{"formula": "CdMg₃TeS₃", "sg": "R3m", "xc": "r2SCAN", "unit-cell edge length a [Å]": 8.369, "cell parameter along the c axis [Å]": 10.18, "ρ_calc [g/cm^3]": 3.300, "average nearest-neighbour interatomic distance [Å]": 2.523, "shortest Mg–X distance (X in the first shell) [Å]": 2.481, "maximum first-shell Mg–neighbour separation r_max [Å]": 2.715}
{"formula": "Al₄Te₃SeAt₄", "sg": "P1", "case": "at 0.5 GPa", "xc": "HSE06+D3", "unit-cell edge length a [Å]": 8.106, "lattice parameter b [Å]": 8.162, "cell parameter along the c axis [Å]": 8.490, "ρ_calc [g/cm^3]": 5.376, "average nearest-neighbour interatomic distance [Å]": 2.554, "shortest Al–X distance (X in the first shell) [Å]": 2.458}
{"formula": "Pt₂TiZrSi₂", "sg": "P4̄m2", "case": "biaxial ε∥ = -4.5%, (001) plane", "xc": "r2SCAN", "unit-cell edge length a [Å]": 4.045, "cell parameter along the c axis [Å]": 6.327, "ρ_calc [g/cm^3]": 9.390, "average nearest-neighbour interatomic distance [Å]": 2.552, "shortest Pt–X distance (X in the first shell) [Å]": 2.519, "maximum first-shell Pt–neighbour separation r_max [Å]": 2.618}
{"formula": "Nb₂Ca₄O₉", "sg": "P6₃/m", "xc": "PBEsol", "unit-cell edge length a [Å]": 5.623, "cell parameter along the c axis [Å]": 14.97, "ρ_calc [g/cm^3]": 3.971, "average nearest-neighbour interatomic distance [Å]": 2.044}
{"formula": "Al₂Ga₃N₃P₂", "sg": "R3m", "xc": "r2SCAN", "unit-cell edge length a [Å]": 3.419, "cell parameter along the c axis [Å]": 42.60, "ρ_calc [g/cm^3]": 4.240, "average nearest-neighbour interatomic distance [Å]": 2.002}
{"formula": "ZnN₆", "sg": "C2", "case": "+3% strain applied along the [100] axis", "xc": "r2SCAN", "unit-cell edge length a [Å]": 11.29, "lattice parameter b [Å]": 5.535, "cell parameter along the c axis [Å]": 7.050, "ρ_calc [g/cm^3]": 2.502, "average nearest-neighbour interatomic distance [Å]": 1.279, "shortest N–X distance (X in the first shell) [Å]": 1.133}
{"formula": "RbHS", "sg": "P2₁/m", "xc": "r2SCAN", "unit-cell edge length a [Å]": 4.594, "lattice parameter b [Å]": 5.134, "cell parameter along the c axis [Å]": 6.900, "ρ_calc [g/cm^3]": 2.469, "average nearest-neighbour interatomic distance [Å]": 1.918, "angle β between the conventional lattice vectors a and c [deg]": 101.6}
{"formula": "HgCdTe₂", "sg": "R3m", "xc": "r2SCAN", "unit-cell edge length a [Å]": 4.645, "cell parameter along the c axis [Å]": 45.44, "ρ_calc [g/cm^3]": 6.668, "average nearest-neighbour interatomic distance [Å]": 2.841}
{"formula": "PbBrI", "sg": "C2/m", "xc": "r2SCAN+rVV10", "unit-cell edge length a [Å]": 15.29, "lattice parameter b [Å]": 4.491, "cell parameter along the c axis [Å]": 7.719, "ρ_calc [g/cm^3]": 5.878, "average nearest-neighbour interatomic distance [Å]": 3.106, "angle β between the conventional lattice vectors a and c [deg]": 118.0}
{"formula": "Zr₂Hf", "sg": "P6/mmm", "xc": "r2SCAN", "unit-cell edge length a [Å]": 5.009, "cell parameter along the c axis [Å]": 3.127, "ρ_calc [g/cm^3]": 8.822, "average nearest-neighbour interatomic distance [Å]": 2.970}
{"formula": "Mg3ZnSTe3", "sg": "R3m", "xc": "r2SCAN", "unit-cell edge length a [Å]": 8.771, "cell parameter along the c axis [Å]": 10.62, "ρ_calc [g/cm^3]": 3.895, "average nearest-neighbour interatomic distance [Å]": 2.545}
{"formula": "Co₂N", "sg": "Pnnm", "xc": "r2SCAN", "unit-cell edge length a [Å]": 4.202, "lattice parameter b [Å]": 4.554, "cell parameter along the c axis [Å]": 2.788, "ρ_calc [g/cm^3]": 8.209, "average nearest-neighbour interatomic distance [Å]": 1.861, "shortest Co–X distance (X in the first shell) [Å]": 1.861, "measured": "a = 4.606 Å (X-ray powder photographs, on the paper's own axes), density 7.66 g/cm³ (X-ray density)"}
{"formula": "CoRu₄Mo", "sg": "R3", "case": "biaxial ε∥ = -0.8%, (0001) plane", "xc": "r2SCAN", "unit-cell edge length a [Å]": 4.623, "cell parameter along the c axis [Å]": 12.81, "ρ_calc [g/cm^3]": 11.75, "average nearest-neighbour interatomic distance [Å]": 2.600, "shortest Co–X distance (X in the first shell) [Å]": 2.595, "maximum first-shell Co–neighbour separation r_max [Å]": 2.670}
{"formula": "TaPt2", "sg": "Immm", "xc": "r2SCAN", "unit-cell edge length a [Å]": 2.836, "lattice parameter b [Å]": 3.915, "cell parameter along the c axis [Å]": 8.536, "ρ_calc [g/cm^3]": 20.01, "average nearest-neighbour interatomic distance [Å]": 2.791, "shortest Pt–X distance (X in the first shell) [Å]": 2.791}
{"formula": "Al₃In₃P₂Sb₄", "sg": "P3m1", "xc": "r2SCAN", "unit-cell edge length a [Å]": 4.335, "cell parameter along the c axis [Å]": 21.43, "ρ_calc [g/cm^3]": 4.638, "average nearest-neighbour interatomic distance [Å]": 2.591, "shortest Al–X distance (X in the first shell) [Å]": 2.382, "maximum first-shell Al–neighbour separation r_max [Å]": 2.685}
{"formula": "ZnBe₃S₃Se", "sg": "P3m1", "xc": "HSE06", "unit-cell edge length a [Å]": 3.576, "cell parameter along the c axis [Å]": 11.83, "ρ_calc [g/cm^3]": 3.392, "average nearest-neighbour interatomic distance [Å]": 2.152}
{"formula": "AgPdZr", "sg": "P4/nmm", "xc": "r2SCAN", "unit-cell edge length a [Å]": 3.403, "cell parameter along the c axis [Å]": 9.451, "ρ_calc [g/cm^3]": 9.271, "average nearest-neighbour interatomic distance [Å]": 2.785}
{"formula": "Ra₂NaO₆Br", "sg": "Fm3̄m", "xc": "HSE06", "unit-cell edge length a [Å]": 8.342, "ρ_calc [g/cm^3]": 7.449, "average nearest-neighbour interatomic distance [Å]": 2.080, "shortest O–X distance (X in the first shell) [Å]": 1.783, "maximum first-shell O–neighbour separation r_max [Å]": 1.783}
{"formula": "InAl3AsSb3", "sg": "Cm", "xc": "HSE06", "unit-cell edge length a [Å]": 14.37, "lattice parameter b [Å]": 4.339, "cell parameter along the c axis [Å]": 7.527, "ρ_calc [g/cm^3]": 4.570, "average nearest-neighbour interatomic distance [Å]": 2.599, "angle β between the conventional lattice vectors a and c [deg]": 100.0}
{"formula": "NbP2", "sg": "C2/m", "xc": "r2SCAN", "unit-cell edge length a [Å]": 8.870, "lattice parameter b [Å]": 3.294, "cell parameter along the c axis [Å]": 7.558, "ρ_calc [g/cm^3]": 5.326, "average nearest-neighbour interatomic distance [Å]": 2.462, "angle β between the conventional lattice vectors a and c [deg]": 119.0, "measured": "density 5.392 g/cm³ (X-ray)"}
{"formula": "Ru₂Ni₂Sr₂Si₃Ge", "sg": "C2", "xc": "r2SCAN", "unit-cell edge length a [Å]": 5.707, "lattice parameter b [Å]": 10.88, "cell parameter along the c axis [Å]": 5.709, "ρ_calc [g/cm^3]": 6.104, "average nearest-neighbour interatomic distance [Å]": 2.509, "angle β between the conventional lattice vectors a and c [deg]": 90.16}
{"formula": "Al3PSb2", "sg": "I-4m2", "case": "+1% biaxial strain in the (110) plane", "xc": "r2SCAN", "unit-cell edge length a [Å]": 4.204, "cell parameter along the c axis [Å]": 17.99, "ρ_calc [g/cm^3]": 3.712, "average nearest-neighbour interatomic distance [Å]": 2.554, "shortest Al–X distance (X in the first shell) [Å]": 2.461, "maximum first-shell Al–neighbour separation r_max [Å]": 2.648}
{"formula": "Mo₂W", "sg": "P1̄", "case": "biaxial ε∥ = -3%, (010) plane", "xc": "r2SCAN", "unit-cell edge length a [Å]": 2.658, "lattice parameter b [Å]": 5.359, "cell parameter along the c axis [Å]": 6.664, "ρ_calc [g/cm^3]": 13.66, "average nearest-neighbour interatomic distance [Å]": 2.658, "shortest Mo–X distance (X in the first shell) [Å]": 2.658}
{"formula": "Pd₂BaP₄", "sg": "I4/mmm", "xc": "r2SCAN", "unit-cell edge length a [Å]": 6.844, "cell parameter along the c axis [Å]": 5.963, "ρ_calc [g/cm^3]": 5.636, "average nearest-neighbour interatomic distance [Å]": 2.418, "measured": "a = 6.831, c = 5.936 Å (single crystal, single-crystal X-ray diffraction)"}
{"formula": "In₂Te", "sg": "P3̄m1", "xc": "r2SCAN", "remark": "doubtful", "unit-cell edge length a [Å]": 4.413}
{"formula": "AlNi₂Mg", "sg": "P4/mmm", "case": "+0.75% strain applied along the [110] axis", "xc": "r2SCAN", "unit-cell edge length a [Å]": 2.896, "cell parameter along the c axis [Å]": 6.088, "ρ_calc [g/cm^3]": 5.486, "average nearest-neighbour interatomic distance [Å]": 2.502, "shortest Mg–X distance (X in the first shell) [Å]": 2.647, "maximum first-shell Mg–neighbour separation r_max [Å]": 3.044}
{"formula": "vacancy-ordered double perovskite Cs2TeCl6", "sg": "Fm-3m", "xc": "HSE06", "unit-cell edge length a [Å]": 10.73, "ρ_calc [g/cm^3]": 3.260, "average nearest-neighbour interatomic distance [Å]": 2.818, "measured": "a = 10.447 Å (cubic, X-ray diffraction), density 3.51 g/cm³ (cubic)"}
{"formula": "PdYAs", "sg": "Pnma", "xc": "r2SCAN", "unit-cell edge length a [Å]": 7.068, "lattice parameter b [Å]": 4.123, "cell parameter along the c axis [Å]": 7.920, "ρ_calc [g/cm^3]": 7.777, "average nearest-neighbour interatomic distance [Å]": 2.717}
{"formula": "alpha-PbO2-type SnO₂", "xc": "r2SCAN", "unit-cell edge length a [Å]": 4.732, "lattice parameter b [Å]": 5.743, "cell parameter along the c axis [Å]": 5.238, "ρ_calc [g/cm^3]": 7.032, "average nearest-neighbour interatomic distance [Å]": 2.035, "measured": "a = 4.714, b = 5.727, c = 5.214 Å (powder, X-ray diffraction, on the paper's own axes); SnO2 (rutile, P42/mnm): density 6.85 g/cm³"}
{"formula": "Al₂Ga₂Sr₂TeS₇", "sg": "Cm", "case": "+2.4% strain applied along the [100] axis", "xc": "r2SCAN", "unit-cell edge length a [Å]": 11.12, "lattice parameter b [Å]": 10.59, "cell parameter along the c axis [Å]": 6.023, "ρ_calc [g/cm^3]": 3.377, "average nearest-neighbour interatomic distance [Å]": 2.413, "shortest S–X distance (X in the first shell) [Å]": 2.263}
{"formula": "Ti₃HfSi₂C₆", "sg": "P3m1", "case": "biaxial ε∥ = -1.5%, (0001) plane", "xc": "r2SCAN", "unit-cell edge length a [Å]": 3.237, "cell parameter along the c axis [Å]": 16.36, "ρ_calc [g/cm^3]": 5.038, "average nearest-neighbour interatomic distance [Å]": 1.964, "shortest Hf–X distance (X in the first shell) [Å]": 2.078, "maximum first-shell Hf–neighbour separation r_max [Å]": 2.206}
{"formula": "GaAlBaSe₄", "sg": "Ama2", "case": "+1.5% strain applied along the [001] axis", "xc": "r2SCAN", "unit-cell edge length a [Å]": 11.44, "lattice parameter b [Å]": 11.39, "cell parameter along the c axis [Å]": 6.345, "ρ_calc [g/cm^3]": 4.416, "average nearest-neighbour interatomic distance [Å]": 2.546, "shortest Ga–X distance (X in the first shell) [Å]": 2.409}